Cr$_3$N [C222$_1$, orthorhombic]
functional: r²SCAN
bulk modulus: 125 GPa

Y$_{12}$Ni$_6$Ge [Im$\bar{3}$, cubic]
functional: r²SCAN
bulk modulus: 60 GPa

Sr2LaN2 [R-3m]
functional: r2SCAN+rVV10
net moment: 0.0 μB per atom

Sc$_3$Ge$_7$ [Cmmm, orthorhombic]
functional: r2SCAN, harmonic
lowest optical phonon at Γ (negative if imaginary) by r2SCAN: 48 cm⁻¹
highest phonon at Γ without the LO shift by r2SCAN: 272 cm⁻¹
lowest phonon among the waves that double the cell (negative if imaginary) by r2SCAN: 26 cm⁻¹
most imaginary phonon (negative, or 0 if there is none) by r2SCAN: 0 cm⁻¹
top of the phonon spectrum by r2SCAN: 284 cm⁻¹
mean phonon frequency by r2SCAN: 156 cm⁻¹

Nd$_6$OsO$_{12}$ [R$\bar{3}$, rhombohedral], (0001) slab
functional: band alignment (HSE06, as a correction to r2SCAN)
remark: 4f levels left out
barrier for electrons from InP by HSE06: 0.18 eV
barrier for holes from InP by HSE06: -0.10 eV
limiting barrier from InP by HSE06 at the most stable face: -0.10 eV

Sc$_6$Ni$_{16}$Ge$_7$ [Fm$\bar{3}$m, cubic], (111) slab
functional: r²SCAN
surface energy: 1.8 J/m²

Hf$_3$Zr$_2$Si$_4$ [P4$_1$2$_1$2, tetragonal], (100) slab
functional: r²SCAN
work function: 4.1 eV

BSe [R-3m]
functional: HSE
computed band gap: 2.7 eV

NaFeAs$_2$O$_7$ [P2$_1$/c, monoclinic]
functional: HSE
net moment: 0.0 μB per atom

HgCd$_4$Te$_5$ [R3m, rhombohedral]
functional: G₀W₀@r2SCAN
computed band gap by G0W0: 1.10 eV
experimental value: HgCd4Te5 (alloy, F-43m): band gap = 1.05 eV (300 K, optical transmission)

Nb$_2$Pt$_3$ [Immm, orthorhombic]
functional: r²SCAN
energy of formation: -0.7 eV per atom

CoIn$_7$Ga$_8$Al$_{16}$O$_{48}$ [C2, monoclinic]
functional: r2SCANh
remark: the magnetic order is undecided
net moment: 0.1 μB per atom